formula	symmetry	case	functional	remark	result	measured
LiAlSi	F-43m	+2% biaxial strain in the (110) plane, other dimensions held	PBEsol+D3(BJ)	without LO-TO splitting	highest Γ-point phonon frequency 377 cm⁻¹	-
cubic Cu1 Li2 Sb1	#216	uniaxially strained by -2% along [111]	PBEsol	-	harmonic mean of the directional hole effective masses 0.152 m_0; strain energy 3.093 meV/atom; stress along the uniaxial loading direction (positive for tension) -3.109 GPa	-
antifluorite Na2Te	-	-	PBE	-	effective mass of electrons 0.22 m_0	-
cubic H3 La1	#225	-	PBE	-	mean atomic volume 11 Å³/atom	-
rutile MgF2	#136	uniaxially strained by +1% along [001]	PBE	-	harmonic mean of the directional hole effective masses 3.116 m_0	-
B1 SrTe	-	pressure: 2 GPa	GW (G0W0@PBE)	-	theoretical bandgap 2.6 eV	SrTe (Fm-3m) at ambient pressure: smallest direct gap = 3.6 eV (optical spectroscopy)
gamma-CuTi-type ZrAg	-	uniaxially strained by +3.6% along [110]	PET-MAD-S 1.6 (machine-learned potential)	-	strain energy 10.29 meV/atom; stress along the uniaxial loading direction (positive for tension) 4.697 GPa	-
rhombohedral As1 Ca2 Cl1	#166	-	LDA	-	mean atomic volume 24 Å³/atom	-
Mg1 O1	-	pressure: 3 GPa	PBE+D2	-	theoretical bandgap 5.0 eV	Mg1 O1 (rocksalt, Fm-3m) at ambient pressure: band gap = 7.77 eV (300 K)
Nb	-	(001)-plane biaxial strain: +0.75%	GFN1-xTB (tight binding)	-	mean atomic volume 19 Å³/atom	unstrained Nb (Im-3m): volume = 18.07 Å³/atom (diffraction)
cubic C3 N1 Ti4	#221	-	LDA	-	theoretical bandgap 0.0 eV	-
rhombohedral ordered Cd0.5Hg0.5Se	#160	-	PET-OMAD-S (machine-learned potential)	-	bulk elastic modulus 51 GPa	-
In1 N1	-	(0001)-plane biaxial strain: -1.6%	rSCAN	-	mean atomic volume 15 Å³/atom	unstrained In1 N1 (P63mc): volume = 15.39 Å³/atom (diffraction)
zinc blende AlP	-	ε_biax = +1.6% in the (110) plane, all other strains zero	PBEsol	-	average nearest-neighbor distance 2.389 angstrom; smallest first-neighbour distance of phosphorus 2.389 angstrom; distance from phosphorus to the furthest atom in its first coordination sphere 2.400 angstrom	-
B11 TiAg	#129	(001)-plane biaxial strain: +1.5%	MACE-MPA-0 (machine-learned potential)	-	strain energy 2.126 meV/atom; mean in-plane stress (negative in compression) 1.239 GPa	-
trigonal C2 Mo1 Ta2 V1	#156	-	PBEsol	-	bulk elastic modulus 262 GPa	-
cubic Pb3 Sn1 Te4	#221	-	PET-OMAD-S (machine-learned potential)	-	formation energy -0.4 eV per atom	-
hexagonal ordered W0.5Mo0.5C	#187	-	PBE	-	formation energy -0.2 eV per atom	-
hcp Re	#194	pressure: 2.5 GPa	PBEsol	-	DOS near EF (about ±0.2 eV) 0.783 states/eV per atom; ħω_p (directional average) 7.805 eV; basal-plane Drude plasma energy ħω_p 7.180 eV; free-carrier plasma energy in the c direction 8.926 eV; ⟨ρλ⟩ (orientational average) 5.779 10⁻¹⁶ Ω m²; basal-plane ρλ 6.793 10⁻¹⁶ Ω m²	-
NiAs-type PtSn	P63/mmc	-	PBEsol	-	DOS near EF (about ±0.2 eV) 0.364 states/eV per atom; average Fermi velocity 9.816 10⁵ m/s; ħω_p (directional average) 7.288 eV; basal-plane Drude plasma energy ħω_p 7.942 eV; free-carrier plasma energy in the c direction 5.760 eV; ⟨ρλ⟩ (orientational average) 10.15 10⁻¹⁶ Ω m²	-
InGa2AlP4	P-4m2	-	PBEsol	-	polycrystalline shear wave velocity 3.375 km s⁻¹; Debye temperature derived from elastic moduli 402.3 K	-
gamma-TiAl	#123	-	r2SCAN	-	DOS near EF (about ±0.2 eV) 0.791 states/eV per atom; average Fermi velocity 4.144 10⁵ m/s	-
NaCl-type BaS	-	ε_biax = +1.5% in the (111) plane, all other strains zero	PET-OMat-S (machine-learned potential)	-	strain energy 4.413 meV/atom; mean in-plane stress (negative in compression) 1.356 GPa	-
AlB2N2P	I-4m2	-	PBE	-	polycrystalline shear wave velocity 7.213 km s⁻¹; Debye temperature derived from elastic moduli 1119 K	-
AlB2-type ScB2	-	pressure: 1.5 GPa	PBEsol	-	basal-plane ρλ 9.072 10⁻¹⁶ Ω m²; ρ0λ along c 10.92 10⁻¹⁶ Ω m²	-
hexagonal Al1 B2	#191	-	PET-OMAD-S (machine-learned potential)	-	shear modulus (VRH average) 104.8 GPa; Young's modulus (Voigt–Reuss–Hill average) 264.6 GPa; elastic modulus C11 564.4 GPa; elastic modulus C12 97.28 GPa; elastic modulus C13 -0.44 GPa; elastic modulus C33 394.0 GPa	Young's modulus = 412 GPa
Pb	Fm-3m	-	PBE	-	mean atomic volume 32 Å³/atom	volume = 30.33 Å³/atom (diffraction)
Mo	-	-	PBEsol	-	DOS near EF (about ±0.4 eV) 0.634 states/eV per atom; shear modulus (VRH average) 125.4 GPa; Young's modulus (Voigt–Reuss–Hill average) 327.4 GPa; elastic modulus C11 494.5 GPa; elastic modulus C12 174.0 GPa; elastic modulus C44 106.3 GPa	shear modulus = 125.6 GPa (bcc, polycrystal, 293 K), Young's modulus = 329 GPa (bcc), C11 = 464.8 GPa (bcc, 298 K), C12 = 167.6 GPa (single crystal, 300 K, adiabatic), C44 = 109.2 GPa (bcc, 298 K)
TiSiC2	P3m1	-	PBEsol	-	Debye temperature derived from elastic moduli 685.4 K	-
Al3Cu	Pm-3m	-	PBEsol	doubtful	alloy formation energy referenced to the Fm-3m phases of copper and aluminum -34.60 meV/atom	-
tetragonal Ga1 Se2 Tl1	#140	-	HSE06@PBE	-	theoretical bandgap 0.8 eV	Ga1 Se2 Tl1 (C2/c): band gap = 1.93 eV (indirect)
cubic Cl1 Na3 O1	#221	(001)-plane biaxial strain: +0.5%	rSCAN	-	theoretical bandgap 2.6 eV	-